Computed values

Compound, Space group, Case, experiment, Theory, Result
body-centered cubic potassium, -, -, "a = 5.236 Å (66 K, diffraction)", DFT (PBE), a-axis lattice constant 5.239 Å
orthorhombic TaNbAsP (010), "Imm2, No. 44", 6.8 Å thick, -, DFT (PBEsol), average nearest-neighbor distance 2.499 Å; film thickness t from the outermost nuclear positions 5.582 Å; minimum interatomic distance 2.454 Å
hexagonal Pd2Ge, P-62m, "(10-10) surface, 17.3 Å film", -, DFT-LDA, N(E) within ~0.2 eV of EF 0.261 states/eV per atom
RbNiCl3, P63/mmc, -, "ordered moment = 1.3 μB (for Ni, at a low temperature, by neutron scattering)", rSCAN, maximum local spin moment 1.566 μ_B
cubic Mg₂PbO₄, "Fd3̄m, No. 227", -, -, HSE06 hybrid DFT, calculated band gap 1.90 eV
orthorhombic TaIrO₄, "Pmn2₁, No. 31", "substitutional vanadium impurity at the tantalum site, on 1 of 4 sublattice sites", -, r2SCAN meta-GGA, N(E) within ~0.4 eV of EF 0.253 states/eV per atom; near-EF spin polarization 10.50 %; total spin magnetic moment of the cell 1.89 μ_B; maximum local spin moment 1.472 μ_B
monoclinic Ru₂GeSi (100), "P2₁, No. 4", 14.3 Å thick, -, AM05, workfunction 4.55 eV
tetragonal TaRu₂Al, "P4/mmm, No. 123", -, -, r2SCAN meta-GGA, N(E) within ~0.4 eV of EF 0.229 states/eV per atom
rhombohedral Bi₂Te₂S, "R3m, No. 160", "2D sheet, 2-layer-thick film", "bulk Bi2Te2S (R-3m): band gap = 0.22 eV (polycrystal, from the Seebeck coefficient against temperature)", r2SCAN meta-GGA, calculated band gap 0.77 eV
titanium monosilicide, -, "(100) thin film, approx. thickness 7 Å, Zr instead of the outermost Ti", -, r2SCAN meta-GGA, workfunction 3.49 eV
orthorhombic antimony triselenide, "Pnma, No. 62", "2D sheet, 3-layer-thick film", Sb2Se3 (Pnma): electron affinity = 4.15 eV, r2SCAN+D4, electron affinity 4.19 eV
Cs3RbH4, Pm-3m, -, -, DFT (PBEsol), static dielectric constant ε0 11.1